{"formula": "SnCoLa₂", "sg": "R3m", "case": "under biaxial strain of -0.8% in the (112̄0) plane", "xc": "LDA", "mean atomic volume [Å³/atom]": 24}
{"formula": "SnHgAg₂Se₂S₂", "sg": "C2", "xc": "r²SCAN", "mean atomic volume [Å³/atom]": 26}
{"formula": "Bi₂Na₂O₂SSe", "sg": "P4mm", "case": "+1.5% [001] uniaxial strain", "xc": "PET-OMAD-S+D3(BJ) (machine-learned potential)", "mean atomic volume [Å³/atom]": 18}
{"formula": "Ga₂Se₂Te", "sg": "I4₁md", "case": "-2% [001] uniaxial strain", "experiment": "unstrained Ga2Se2Te (I41md): volume 28.26 Å³/atom (diffraction)", "xc": "PBEsol", "mean atomic volume [Å³/atom]": 28}
{"formula": "Al₄GaSb₃As₂", "sg": "R3m", "xc": "LDA", "mean atomic volume [Å³/atom]": 26}
{"formula": "TlCu2InCl6", "sg": "R-3", "xc": "PBEsol", "mean atomic volume [Å³/atom]": 27}
{"formula": "TiNbSi", "sg": "P6̄2m", "xc": "BLYP", "mean atomic volume [Å³/atom]": 17}
{"formula": "Ba3NbSn2O9", "sg": "P-3m1", "xc": "PBEsol", "mean atomic volume [Å³/atom]": 14}
{"formula": "TiPbSc₂O₆", "sg": "R3", "case": "under biaxial strain of +3.6% in the (0001) plane", "xc": "r²SCAN", "mean atomic volume [Å³/atom]": 13}
{"formula": "L12 TiIr3", "sg": "Pm-3m", "case": "-2% biaxial strain in the (111) plane", "experiment": "unstrained TiIr3 (Pm-3m): volume 14.36 Å³/atom (diffraction)", "xc": "PBEsol", "mean atomic volume [Å³/atom]": 14}
{"formula": "MgK₂SiS₄", "sg": "I4̄2m", "xc": "r2SCAN+D3(BJ)-ATM", "mean atomic volume [Å³/atom]": 23}
{"formula": "NbSnSSe3", "sg": "P3m1", "xc": "rVV10", "mean atomic volume [Å³/atom]": 24}
{"formula": "Al₄NiCuIr₂", "sg": "C222", "xc": "PET-OMat-S (machine-learned potential)", "mean atomic volume [Å³/atom]": 13}
{"formula": "δ-gallium oxide", "experiment": "Ga2O3 (C2/m): volume 10.44 Å³/atom (273 K, diffraction)", "xc": "PET-OMat-S (machine-learned potential)", "mean atomic volume [Å³/atom]": 10}
{"formula": "Mg₄TeSe₃", "sg": "Pm3̄m", "xc": "HSE06", "mean atomic volume [Å³/atom]": 22}
{"formula": "Al₂GaB₂Sb₅", "sg": "R3m", "xc": "PBEsol", "mean atomic volume [Å³/atom]": 24}
{"formula": "Ta₂ZrHfGe₂", "sg": "I4mm", "xc": "PBEsol", "mean atomic volume [Å³/atom]": 18}
{"formula": "Sc₃S₂", "sg": "R3̄m", "case": "+2.4% [0001] uniaxial strain", "xc": "PBEsol", "mean atomic volume [Å³/atom]": 19}
{"formula": "strontium yttrium oxide", "sg": "Fd3̄m", "experiment": "SrY2O4 (Pnma): volume 14.58 Å³/atom (diffraction)", "xc": "PET-MAD-S 1.6+D3(BJ) (machine-learned potential)", "mean atomic volume [Å³/atom]": 17}
{"formula": "WMoS4", "sg": "P-6m2", "xc": "vdW-DF3-opt2", "mean atomic volume [Å³/atom]": 18}
{"formula": "PtN2O2", "sg": "R-3m", "case": "at 1 GPa", "xc": "HSE06+D3", "mean atomic volume [Å³/atom]": 13}
{"formula": "PbSn₃Rh₂", "sg": "Fmm2", "xc": "WC", "mean atomic volume [Å³/atom]": 20}
{"formula": "geikielite (magnesium titanate)", "sg": "R3̄", "case": "-3.6% [11̄00] uniaxial strain", "experiment": "unstrained MgTiO3 (R-3): volume 10.25 Å³/atom (diffraction)", "xc": "PBEsol", "mean atomic volume [Å³/atom]": 10}
{"formula": "Pd₈Te", "sg": "I4/mmm", "case": "-2% [001] uniaxial strain", "xc": "PET-OMat-S (machine-learned potential)", "mean atomic volume [Å³/atom]": 16}
{"formula": "Bi₂AuAgO₄", "sg": "C2/m", "xc": "r²SCAN", "mean atomic volume [Å³/atom]": 18}
{"formula": "Al₃Mn₅", "sg": "Im3̄m", "xc": "r²SCAN", "mean atomic volume [Å³/atom]": 14}
{"formula": "InPd₄Au", "sg": "P3m1", "xc": "r²SCAN", "mean atomic volume [Å³/atom]": 16}
{"formula": "PdHf₂Sb₃", "sg": "P4̄m2", "xc": "PBEsol", "mean atomic volume [Å³/atom]": 21}
{"formula": "V6RhNi", "sg": "Pm-3", "xc": "r²SCAN", "mean atomic volume [Å³/atom]": 13}
{"formula": "VZn₂AcN₄", "sg": "I4̄2m", "case": "-1% [001] uniaxial strain", "xc": "MACE-MPA-0+D3(BJ) (machine-learned potential)", "mean atomic volume [Å³/atom]": 13}
{"formula": "TiPd5Si4", "sg": "P4/mmm", "xc": "HSE06", "mean atomic volume [Å³/atom]": 14}
{"formula": "Y3Zn", "sg": "P4/mmm", "xc": "LDA", "mean atomic volume [Å³/atom]": 25}